Computed values

crystal & space group & system & functional & result \\
\hline
Pd2Al5 & C2/c & - & DFT-r2SCAN & shear modulus 58 GPa; Young's modulus 151 GPa \\
hexagonal KPt$_6$TlB$_2$ & P6/mmm, No. 191 & (11$\bar{2}$1) slab & r²SCAN+rVV10 & surface energy 1.3 J/m2 \\
Cu2HgIn2S5 & Cm & - & the study of doping limits (r²SCAN+rVV10, against HSE06's band edges) & n-type doping limit below the conduction-band bottom 0.18 eV; p-type doping limit above the valence-band top 0.11 eV; lower doping limit 0.11 eV \\
defect chalcopyrite magnesium gallium selenide & - & - & a hybrid's calculation of manganese's light (HSE06 ΔSCF on r²SCAN+U's structure, scaled to measurement) & energy of Mn²⁺'s emission 2.11 eV \\